Simulation summary

When the In-Cu-Sn-Bi compound InCu2SnBi (C2/m) (in the unit cell of InAu2SnBi) is calculated with HSE06, the calculated band-gap energy is 0.00 eV.

We ran r²SCAN on Ni8CuRhAl10 (I4/mmm) (+1.5% biaxial strain in the (001) plane) and found that its cell volume per atom is 12.1 Å³ per atom.

When Cd4S3Se (Pm) (+1.5% shear, axes [100] and [001]) is calculated with r²SCAN, the directionally averaged hole effective mass (harmonic mean) is 0.381 m_0, the E_strained − E_unstrained is 0.264 meV per atom and the tangential stress is 0.213 GPa.

We ran MACE-MPA-0 (machine-learned potential) on Cu3Tl2SeS (R3m) and found that its Voigt–Reuss–Hill shear modulus is 9.36 GPa, its E_Hill is 24.75 GPa, its elastic constant C11 is 30.71 GPa, its elastic constant C12 is 18.53 GPa, its elastic constant C13 is 17.86 GPa and its elastic constant C33 is 38.93 GPa.

We ran rSCAN on BeCdHg4Zn2Te8 (Cm) and found that its calculated smallest direct gap is 0.343 eV.

When calcium cobalt antimonide (CaCoSb2) (P4/nmm) (at a pressure of 4 GPa) is calculated with r²SCAN, the electronic density of states near the Fermi level (within about 0.2 eV) is 0.512 states/eV per atom, the spin polarization near the Fermi level is -1.85 % and the highest spin magnetic moment among all atomic sites is 0.900 Bohr magnetons.

When an ultrathin sheet of Al2SeS (in the unit cell of Ga2SeS) is calculated with GGA-PBEsol, the IP is 6.00 eV.

We ran GFN1-xTB (tight binding) on V6C3P (R3) and found that its lowest zone-centre optic mode frequency (negative when imaginary) is 118.6 cm-1.

We ran r2SCAN+D3(BJ) on ZrPtS4 (P2/m) (+2% biaxial strain in the (100) plane, other dimensions held) and found that its CBM effective mass is 0.47 m_0.

Experimentally, HfO2 (P21/c) has a volume of 11.53 Å³/atom (diffraction). When HfO2 (Pca21) is calculated with HSE06, the cell volume per atom is 10.9 Å³ per atom.

We ran ωB97X on Au3TeSe3Br (R3m) and found that its calculated smallest direct gap is 5.839 eV.

When YScO3 (Pnma) is calculated with TASK, the onset energy of strong light absorption (abs. coeff. 10/μm) is 6.145 eV, the 589 nm reflectivity is 10.69 %, the index of refraction n for 589 nm light is 1.972, the extinction coefficient at 589 nm is 0.000, the index of refraction n for 193 nm light is 2.792 and the extinction coefficient at 193 nm is 0.411.

When the Ni-Au-In compound Ni5AuIn9 (P31m) is calculated with PET-OMat-S (machine-learned potential), the lowest zone-centre optic mode frequency (negative when imaginary) is 39.76 cm-1.

We ran r2SCAN+rVV10 on lanthanum scandium aluminum oxide (LaScAl2O6) (P4/mmm) (at a pressure of 9 GPa) and found that its calculated band-gap energy is 2.45 eV.

We ran r²SCAN on the Ta-Ru-Rh-Al compound TaRu2RhAl2 (P4mm) and found that its cell volume per atom is 14.3 Å³ per atom.

When C15 LaNi2 is calculated with optPBE-vdW, the ν (Hill average) is 0.374, the longitudinal wave velocity of the polycrystalline aggregate is 4.013 km s⁻¹, the transverse sound velocity v_t of the polycrystalline aggregate is 1.803 km s⁻¹ and the Debye temperature Θ_D from the average sound velocity is 235.6 K.

We ran r²SCAN on TiCuAgF8 (P3m1) and found that its cell volume per atom is 12.9 Å³ per atom.

We ran MACE-MPA-0 (machine-learned potential) on iron palladium antimonide (FePd5Sb) (P4/mmm) and found that its cell volume per atom is 16.8 Å³ per atom.

We ran r²SCAN on scandium zinc gallium oxide (ScZnGaO4) (R3m) (under biaxial strain of +2.4% in the (0001) plane, other dimensions fixed) and found that its nearest-neighbor distance averaged over all atoms is 1.996 angstrom, its shortest Sc nearest-neighbour distance is 2.175 angstrom and its maximum first-shell bond length around scandium is 2.188 angstrom.

When the Ti-Ru-Ga compound Ti6RuGa2 (P-62m) is calculated with GGA-PBEsol, the electronic density of states near the Fermi level (within about 0.2 eV) is 1.193 states/eV per atom.

When C6Br4S4 (P2_1/c) is calculated with GW (G₀W₀@r2SCAN), the calculated band-gap energy is 3.05 eV.

We ran rev-vdW-DF2 on TiSnSSe3 (Cm) and found that its cell volume per atom is 23.9 Å³ per atom.

We ran GGA-PBEsol on titanium vanadium chromium nitride (TiVCr2N4) (Pmm2) (remark: doubtful) and found that its maximum first-shell bond length around chromium is 2.062 angstrom.

We ran SOGGA11 on MnNi5Cu6 (Immm) (at 3 GPa) and found that its magnetic moment is 0.39 μ_B/atom.

When Ga3AlBAs5 (R3m) is calculated with GFN1-xTB (tight binding), the lowest zone-centre optic mode frequency (negative when imaginary) is 32.26 cm-1.

When Ag2HgSiS4 (Pmn2_1) is calculated with GGA-PBEsol (remark: without LO-TO splitting), the top zone-centre optical mode is 508 cm-1.

When calcium iridium arsenide (Ca2Ir3As4) (P4mm) (uniaxial strain ∥ [001]: -1.5%) is calculated with r²SCAN, the cell length a is 4.171 angstrom, the unit cell dimension c is 9.803 angstrom, the calculated density is 9.312 g/cm³, the nearest-neighbor distance averaged over all atoms is 2.589 angstrom, the shortest As nearest-neighbour distance is 2.373 angstrom and the maximum first-shell bond length around arsenic is 2.526 angstrom.

We ran PBEsol+DMFT on the Cr-Co compound CrCo5 (P4/mmm) and found that its largest paramagnetic-state d-shell local moment at long times is 0.639 Bohr magnetons, its maximum instantaneous local moment of a d shell is 2.017 Bohr magnetons and its QP mass enhancement is 1.871.

When CSi5 (R32) ((0001) plane strained biaxially by -0.5%) is calculated with HSE06, the calculated band-gap energy is 0.78 eV.

When NaAu3GeTe4 (P-43m) is calculated with GGA-PBEsol (remark: doubtful), the electronic density of states near the Fermi level (within about 0.2 eV) is 0.994 states/eV per atom.

When Pb2Al2O5 (Immm) is calculated with evGW0@r2SCAN, the calculated smallest direct gap is 4.054 eV.

When Ir2Ni4Ga2C (P4/mmm) is calculated with r²SCAN, the cell volume per atom is 11.8 Å³ per atom.